formula & space group & system & theory & result & expt. \\
\hline
monoclinic Sn2VO4F & P21/c, no. 14 & - & r2SCAN+rVV10 & ρ 4.87 g/cm^3; energy relative to the most stable decomposition products 117 meV per atom; E_coh 5.13 eV per atom & - \\
Pt2GaAlTe5 & P-3m1 & no spin & r2SCAN+rVV10 & E_f -0.27 eV per atom & - \\
rhombohedral NiGaO3 & R3, no. 146 & - & r2SCAN+U & ρ 6.25 g/cm^3; energy relative to the most stable decomposition products 73 meV per atom & - \\
orthorhombic Nb2Mn & Cmmm, no. 65 & - & r2SCAN & E_f -0.01 eV per atom & - \\
orthorhombic Nb7Ge3 & Pnma, no. 62 & - & r2SCAN & net spin moment 0.00 μB/atom & - \\
hexagonal ZnNi3O4 & P63/mmc, no. 194 & - & r2SCAN+U & net spin moment 0.00 μB/atom & - \\
ilmenite-type CuVO3 & R-3, no. 148 & - & HSE06 & calculated direct band gap 1.48 eV & - \\
trigonal ordered BiTe0.5Se2.5 & P-3m1, no. 164 & - & r2SCAN+rVV10 & E_f -0.27 eV per atom & - \\
alpha-bismuth trioxide & P21/c, no. 14 & - & r2SCAN & V/N 16.2 Å^3/atom & volume 16.51 Å³/atom (diffraction) \\
orthorhombic Be3SiO4 & C222, no. 21 & - & r2SCAN & net spin moment 0.00 μB/atom & - \\
Y2Te2S & Pnma & - & r2SCAN+rVV10 & V/N 27.1 Å^3/atom & - \\
monoclinic vanadia (V2O5) & C2/m, no. 12 & - & r2SCAN+U+rVV10 & rigidity modulus 30 GPa; Young's modulus 78 GPa & - \\